When GaPd (P213) is measured, a = 4.896 Å (cubic P2_13, single crystal, single-crystal X-ray diffraction). When GaPd (#198) is calculated with optB86b-vdW, the unit-cell edge length a is 4.923 Å.
When corundum-type Ta2Mg4O9 is calculated with B3LYP (remark: the highest of several in any direction), the zone-center LO phonon frequency is 805 cm^-1.
We ran r²SCAN+D3 on Ni3Ce7 (#186) (remark: it relaxed far from the starting structure) and found that its E_form is -0.1 eV per atom.
Measurements on LaRu4Sb12 (Im-3) find a C11 of 167.6 GPa (single crystal, 77 K, ultrasound). When LaRu4Sb12 (Im-3) is calculated with GGA-PBEsol, the isotropic shear modulus is 53.8 GPa, the isotropic Young's modulus is 138 GPa, the isotropic Poisson's ratio is 0.285, the elastic constant C11 is 211 GPa, the elastic constant C12 is 55.1 GPa and the elastic constant C13 is 55.1 GPa.
When yellow-phase SnCsI3 (#62) is calculated with r²SCAN, the E_form is -1.1 eV per atom.
As measured, CrLiGe2O6 (P21/c) has a volume of 10.79 Å³/atom (295 K, diffraction). We ran vdW-DF-cx on CrLiGe2O6 pyroxene and found that its volume per atom is 11 Å^3/atom.
We ran GGA-PBE on MgTe2O5 (#60) and found that its ion-clamped dielectric constant is 4.46.
In the lab, GaP (F-43m) shows a C44 of 70.47 GPa (single crystal, 300 K). We ran LDA on zinc-blende GaP (F-43m) and found that its elastic constant C33 is 142 GPa, its elastic constant C44 is 71.1 GPa and its elastic constant C66 is 71.1 GPa.